First-principles data

We ran PET-OMAD-S (machine-learned potential) on ZnPt2Sc (space group P4/mmm) and found that its enthalpy of formation is -0.9 eV atom⁻¹.

When W3TaSe8 (space group Pmm2) is calculated with r2SCAN+D3(BJ), the enthalpy of formation is -0.7 eV atom⁻¹.

When Ga2AgSc2 (space group C2/m) is calculated with DFT (r2SCAN), the enthalpy of formation is -0.5 eV atom⁻¹.

We ran hybrid DFT (HSE06) on YCuIn (space group P-62m) (remark: doubtful: it includes the strain energy of another functional's geometry) and found that its enthalpy of formation is -0.5 eV atom⁻¹.

When MoTiHf4Si4 (space group P4/m) is calculated with SCAN (remark: doubtful: it includes the strain energy of another functional's geometry), the enthalpy of formation is -0.8 eV atom⁻¹.

We ran DFT-LDA on Ni2Co7Fe (space group P3m1) (remark: doubtful: it includes the strain energy of another functional's geometry) and found that its enthalpy of formation is 0.0 eV atom⁻¹.

When TaMn2Ge (space group P4/mmm) is calculated with DFT (r2SCAN), the enthalpy of formation is 0.0 eV atom⁻¹.

When RuSrSi3 (space group I4mm) is calculated with PET-OMAD-S (machine-learned potential), the enthalpy of formation is -0.5 eV atom⁻¹.

When LaSrBaO3 (space group C2/c) is calculated with AM05 (remark: doubtful: it includes the strain energy of another functional's geometry), the enthalpy of formation is -2.6 eV atom⁻¹.

We ran PET-OMat-S (machine-learned potential) on Cu6Pt (space group I4/mmm) and found that its enthalpy of formation is 0.0 eV atom⁻¹.

We ran PET-MAD-S 1.6 (machine-learned potential) on PtIn5 (space group I4/mcm) and found that its enthalpy of formation is -0.3 eV atom⁻¹.

We ran vdW-DF3-opt1 on Pd2PtTe3Se3 (space group R3) (remark: doubtful: it includes the strain energy of another functional's geometry) and found that its enthalpy of formation is -0.3 eV atom⁻¹.

We ran RPA@r2SCAN on KTO (space group Pm-3m) (remark: doubtful: it includes the strain energy of another functional's geometry) and found that its enthalpy of formation is -2.9 eV atom⁻¹. Experimentally, KTaO3 (Pm-3m) has a formation enthalpy of -1408 kJ/mol (perovskite, powder, calorimetry).

We ran DFT (PBEsol) on ZnVSrF6 (space group P312) and found that its enthalpy of formation is -2.9 eV atom⁻¹.

When BaPt2Ga2 (space group P4/nmm) is calculated with hybrid DFT (HSE06) (remark: doubtful: it includes the strain energy of another functional's geometry), the enthalpy of formation is -0.9 eV atom⁻¹.

When Pd4Cu3Sn2 (space group C2/m) is calculated with mBEEF (remark: doubtful: it includes the strain energy of another functional's geometry), the enthalpy of formation is -0.4 eV atom⁻¹.

When In2TeSe (space group R-3m) is calculated with hybrid DFT (HSE06) (remark: doubtful: it includes the strain energy of another functional's geometry), the enthalpy of formation is -0.4 eV atom⁻¹.

When a sheet of ZrReSe4 (space group C2/m) (1 layer) is calculated with r2SCAN+rVV10, the enthalpy of formation is -0.8 eV atom⁻¹.

When Bi2InSbTe6 (space group Imm2) is calculated with hybrid DFT (HSE06) (remark: doubtful: it includes the strain energy of another functional's geometry), the enthalpy of formation is 0.0 eV atom⁻¹.

We ran rev-vdW-DF2 on AuSr2N (space group R-3m) and found that its enthalpy of formation is -0.7 eV atom⁻¹.

We ran DFT (r2SCAN) on Al2Cu2Pt3Ru (space group Fmmm) and found that its enthalpy of formation is -0.6 eV atom⁻¹.

When AlInScN3 (space group C2/c) is calculated with PET-OMat-S (machine-learned potential), the enthalpy of formation is -0.9 eV atom⁻¹.

When TiZr2S3Se3 (space group R3) is calculated with r2SCAN+D3(BJ), the enthalpy of formation is -1.6 eV atom⁻¹.

We ran DFT-LDA on CuAsO4 (space group I41md) (remark: doubtful: it includes the strain energy of another functional's geometry) and found that its enthalpy of formation is -1.1 eV atom⁻¹.

We ran PET-MAD-S 1.6 (machine-learned potential) on Sn3GaPt2Ca2 (space group Cm) and found that its enthalpy of formation is -0.8 eV atom⁻¹.

When Si5C3 (space group P3m1) is calculated with hybrid DFT (HSE06) (remark: doubtful: it includes the strain energy of another functional's geometry), the enthalpy of formation is 0.1 eV atom⁻¹.

When PtSiS3 (space group C2/m) is calculated with rev-vdW-DF2, the enthalpy of formation is -0.6 eV atom⁻¹.

We ran DFT (PBEsol) on Ca2Cs2PAs (space group P4mm) and found that its enthalpy of formation is -0.9 eV atom⁻¹.

We ran PET-OMat-S (machine-learned potential) on FeNi3 (space group P4/nmm) and found that its enthalpy of formation is 0.0 eV atom⁻¹.

When NiIr2La2 (space group Immm) is calculated with DFT (r2SCAN), the enthalpy of formation is -0.6 eV atom⁻¹.

When InRuZr6Si (space group P-6) is calculated with DFT (r2SCAN), the enthalpy of formation is -0.5 eV atom⁻¹.

We ran r2SCAN+rVV10 on Zr3TaSe7Te (space group Cm) and found that its enthalpy of formation is -1.3 eV atom⁻¹.